compound  symmetry  case  theory  remark  top optical phonon [cm⁻¹]  measured
Na2V2Br5Cl  Amm2  -  r2SCAN meta-GGA  not the ground state; without LO-TO splitting  295  -
orthorhombic TaNbAs2  Imm2  -  DFT-LDA  without LO-TO splitting  280  -
tetragonal CsAgC2  P4/mmm  -  DFT (PBEsol)  without LO-TO splitting  1976  CsAgC2 (P42/mmc): highest zone-centre phonon = 1965 cm⁻¹ (powder, Raman)
tetragonal W2V2Ge3Si5  P4mm  -  SevenNet-l3i5 (machine-learned potential)  without LO-TO splitting  463  -
tetragonal Ga7PSb6  I-4m2  -  PET-OMAD-S (machine-learned potential)  without LO-TO splitting  303  -
trigonal GaB3As3Bi  P3m1  -  DFT-LDA  without LO-TO splitting  663  -
rhombohedral Ni5Pb  R32  -  SevenNet-0 (machine-learned potential)  without LO-TO splitting  238  -
cubic CaSiO3 perovskite  Pm-3m  +4.5% biaxial strain in the (110) plane  r2SCAN meta-GGA  without LO-TO splitting  704  -
tetragonal CoMn3Ni4  P4/mmm  -  DFT (PBEsol)  not the ground state; without LO-TO splitting  286  -
rhombohedral HfCuPd3Zn  R3m  -  DFT (PBEsol)  without LO-TO splitting  361  -
trigonal Ti2TaS5Se  P3m1  at 3 GPa  r²SCAN+D3(BJ)  without LO-TO splitting  420  -
monoclinic Tl2SrPb2Se4  C2/m  -  r2SCAN meta-GGA  without LO-TO splitting  169  -